Calculations on tetragonal LaNiPdGa2 (P4/nmm, #129) with DFT (r2SCAN) yield a Pd 4d PDOS per atom integrated over occupied states of 9.2, a DOS-weighted average of E − EF over occupied Pd 4d states of -3.55 eV, a Ga 4s PDOS per atom integrated over occupied states of 1.2, a DOS-weighted average of E − EF over occupied Ga 4s states of -6.64 eV, a Ga 4p PDOS per atom integrated over occupied states of 2.1 and a DOS-weighted average of E − EF over occupied Ga 4p states of -2.70 eV. With DFT (r2SCAN), we obtain for La4In (I4/m) a density of states at the Fermi energy of 1.14 per eV per atom. With r²SCAN+rVV10, we obtain for trigonal ordered Cs1.5K0.5CdCl4 (P-3m1, #164) an electron DOS mass mde of 0.49 m_0, an effective DOS Nc (T = 300 K) of 8.6e+18 cm^-3, a CB1–CB2 separation of 0.93 eV, an effective mass of a hole (m*h) of 3.8 m_0, a hole DOS mass mdh of 5.7 m_0 and a valence band effective density of states Nv at room temperature of 3.4e+20 cm^-3. With r²SCAN+rVV10, we obtain for Sr3ScAs3 (Pnma) a cell volume per atom of 29.5 Å³/atom. With r²SCAN+rVV10, we obtain for monoclinic ordered YTe0.2Se0.8 (C2/m, #12) a closest Y–Se contact distance of 2.83 Å and a closest Y–Te contact distance of 3.05 Å. With r²SCAN + SOC, we obtain for monoclinic TaOBr3 (C2/m, #12) a spin splitting of the valence band of 0.00 meV, a VB spin-splitting coefficient α of 0.00 eV Å, a conduction-band spin splitting of 0.00 meV and a coefficient α of the linear-in-k spin splitting in the conduction band of 0.00 eV Å. With DFT (r2SCAN), we obtain for trigonal PdIrTeO6 (P-31c, #163) a density of states at the Fermi energy of 0.34 per eV per atom. Calculations on ScCoIr2B (P4/mmm) with DFT (r2SCAN) yield a closest Co–B contact distance of 1.99 Å, a closest Ir–B contact distance of 2.05 Å and a closest Sc–Ir contact distance of 2.85 Å. Calculations on orthorhombic Sr2Cu2O5 (Pbam, #55) with DFT (r2SCAN) yield an optical absorption per unit volume of a small spherical particle in water between 400 and 700 nm of 45 μm²/μm³ and an optical absorption per unit volume of a small spherical particle in water between 700 and 1350 nm of 9.2 μm²/μm³. Calculations on monoclinic CH4MoN2O4 (P2/c, #13) with r²SCAN+rVV10 yield a cell volume per atom of 9.9 Å³/atom. Measurements on it find a volume of 10.04 Å³/atom (100 K, diffraction). With DFT (r2SCAN), we obtain for monoclinic Mo5C2 (C2/c, #15) an average net Bader charge per Mo atom of 0.64 e and an average net Bader charge per C atom of -1.59 e. Calculations on ScRh2Sn (P4/mmm) with DFT (r2SCAN) yield an average net Bader charge per Sc atom of 1.61 e, an average net Bader charge per Rh atom of -0.98 e and an average net Bader charge per Sn atom of 0.35 e. With DFT (r2SCAN), we obtain for tetragonal Cu12Al3Ge (P4/mmm, #123) a Cu-3d N(EF) per eV per Cu atom of 0.095, an Al-3p N(EF) per eV per Al atom of 0.46, a Ge-4s N(EF) per eV per Ge atom of 0.062 and a Ge-4p N(EF) per eV per Ge atom of 0.50. With DFT (r2SCAN), we obtain for Sr2Rh4Ga3Sn (P-4m2) a ΔHf of -0.70 eV atom⁻¹. Calculations on orthorhombic SrPt5Ga3 (Cmcm, #63) with DFT (r2SCAN) yield an ε2 at 3 eV excluding the intraband (Drude) term of 11 and an ε2 at 5 eV excluding the intraband (Drude) term of 4.9. Calculations on monoclinic Zr2Au3Al2 (C2/m, #12) with DFT (r2SCAN) (remark: metallic, and in good metals electrons carry most of the heat) yield a ratio of bulk modulus to shear modulus of 2.23, a longitudinal wave speed cL of 4.57 km s⁻¹, a vt of 2.42 km s⁻¹, an average acoustic velocity of 2.70 km s⁻¹, a Debye characteristic temperature of 306 K and a theoretical minimum κL of 0.76 W/m·K.